Simulation summary

At the PBE0@PBE level, GeSi2N4 [Pm] (+2.4% biaxial strain in the (100) plane, other dimensions held) shows a calculated band gap of 5.15 eV. According to DFT-PBE, Sc3P2 [P4/m, No. 83] (-1.5% (001) biaxial strain, out-of-plane dimension fixed) has a mean distance to the nearest neighbour of 2.593 Å, a shortest distance from Sc to its first shell of neighbours of 2.535 Å and a longest distance from Sc to its first shell of neighbours of 3.020 Å. According to PET-MAD-S 1.6 (machine-learned potential), NaAg3I4 [P-43m, No. 215] ((001) plane strained biaxially by -0.75%) has an energy relative to the unstrained cell of 0.076 meV/atom and a mean in-plane stress, positive in tension of -0.054 GPa. At the PET-OMat-S (machine-learned potential) level, InGaAsP [P1, No. 1] shows a volume of 25.0 Å³/atom. According to DFT-PBE, Li2PbMgP2O8 [P-3, No. 147] (+0.8% axial strain in the [11-20] direction) has an energy relative to the unstrained cell of 0.267 meV/atom and a uniaxial stress, positive in tension of 1.015 GPa. At the PET-OMAD-S (machine-learned potential) level, AlSb (with the lattice vectors of GaSb) (remark: without LO-TO splitting) shows a top optical phonon of 319 cm-1. As measured, unstrained AlSb (F-43m) has a highest zone-centre phonon of 319 cm⁻¹ (infrared reststrahlen reflectivity). According to RPBE, Co6GeSi [P4/mmm, No. 123] (remark: doubtful: it includes the strain energy of another functional's geometry) has an energy of formation of -0.11 eV/atom. At the PBE+D3(BJ) level, Mo2S2SeTe [P3m1, No. 156] (under uniaxial strain of +2% in the [0001] direction, other dimensions fixed) shows an energy relative to the unstrained cell of 1.224 meV/atom and a uniaxial stress, positive in tension of 1.146 GPa.